Computed values

1. Fe2Pd3Ni, film, in (100) orientation,, ~12 Å slab cut parallel to {112} of the tetragonal parent structure, with Co occupying the outermost Fe sites: BLYP density of states within about 0.2 eV of the Fermi energy 1.175 states/eV per atom, degree of spin polarisation around EF -74.81 %, largest atomic spin magnetic moment 3.013 μ_B
2. LaCu3Ga4 [P4/mmm], neutral antisite Ga on the Cu sublattice (8-fold site), 32-atom simulation cell: DFT-r2SCAN avg. 1NN radial relaxation around the defect (+ outward, − inward) 0.095 Å, max. displacement of host atoms 0.095 Å
3. CaAgSb (010) [Pnma], 9.1 Å thin film: DFT-HSE06 theoretical minimum direct band gap 0.869 eV
4. CaIrGaAl [R3m]: DFT-PBEsol density of states within about 0.4 eV of the Fermi energy 0.425 states/eV per atom
5. Co8ZnCdSi6 [R3]: TM density of states within about 0.4 eV of the Fermi energy 0.516 states/eV per atom, degree of spin polarisation around EF -24.77 %, largest atomic spin magnetic moment 0.615 μ_B
6. Cd12Hg4PS15 [Imm2]: DFT-HSE06 (remark: doubtful) largest atomic spin magnetic moment 0.379 μ_B
7. TiPtSi [P63mc]: DFT (LDA) density of states within about 0.4 eV of the Fermi energy 0.456 states/eV per atom
8. Nb3WCr8 [P3m1]: OFR2 density of states within about 0.4 eV of the Fermi energy 1.177 states/eV per atom
9. Zr2CoGa [P21/m], (010) surface, 5.6 Å film: DFT-HSE06 theoretical bandgap energy 0.00 eV
10. beta-W-type Nb3In: OFR2 density of states within about 0.4 eV of the Fermi energy 1.298 states/eV per atom
11. Pb3SSeTe (100) [C2/m], 13.0 Å thin film: DFT (LDA) CBM depth below vacuum 3.88 eV
12. SrRhAs (11-20) [P63/mmc], 6.2 Å thin film: r2SCAN+SOC work function Φ 3.14 eV
13. IrNiO4, film, in (001) orientation,, about 10 Å thick, orientation given in the ordered crystal's axes, with nitrogen in place of the outermost oxygen: DFT-r2SCAN density of states within about 0.2 eV of the Fermi energy 0.309 states/eV per atom, degree of spin polarisation around EF 61.33 %, largest atomic spin magnetic moment 0.962 μ_B
14. BeHgGeSe4 [I-4], neutral Hg vacancy, 35-atom simulation cell: DFT-HSE06 theoretical largest energy gap near the Fermi level 1.339 eV, theoretical highest occupied to lowest unoccupied eigenvalue gap 0.000 eV, net μ_spin per cell 2 μ_B, largest atomic spin magnetic moment 0.234 μ_B
15. Sn4GeTe5 (11-20) [R-3m], 8.8 Å thin film: HISS theoretical bandgap energy 0.81 eV
16. MgCu6Si2 [P4/mmm], neutral Mg interstitial, 36-atom cell, from the pure elements: MACE-MPA-0 (machine-learned potential) formation energy 0.15 eV
17. Zr5In3 [P63/mcm], neutral Zr self-interstitial, 32-atom simulation cell, Zr-rich chemical potentials: PET-OMAD-S (machine-learned potential) formation energy 0.91 eV
18. CuMnSnSe4 [Imma], neutral Cu vacancy, 28-atom cell, from the pure elements: MACE-MPA-0 (machine-learned potential) formation energy 0.20 eV
19. Ni3N [P6322], Sn substituting for Ni, 1 in 18: DFT-r2SCAN substitutional energy 1.66 eV
20. Pb7S4Se3 [P1], neutral S vacancy (site 4 of 4), 28-atom simulation cell: DFT-PBEsol max. displacement of host atoms 0.474 Å
21. RuAl2 [Fddd], Be substituting for Al, 1 in 32: DFT-HSE06 theoretical largest energy gap near the Fermi level 0.476 eV, theoretical highest occupied to lowest unoccupied eigenvalue gap 0.000 eV; vs experiment: undoped RuAl2 (Fddd): band gap 0.3 eV (polycrystal, 95% dense, Arrhenius fit of resistivity above 500 K)
22. Hf2Zr3C5 [C2/m]: DFT-HSE06 (remark: doubtful: it includes the strain energy of another functional's geometry) formation enthalpy -1.03 eV per atom
23. Y2Rh3Sn5 [P21]: DFT-HSE06 density of states within about 0.4 eV of the Fermi energy 0.334 states/eV per atom
24. CuI2Br [P21/m]: PBEsol+D3 hole effective mass (harmonic mean over directions) 1.287 m_e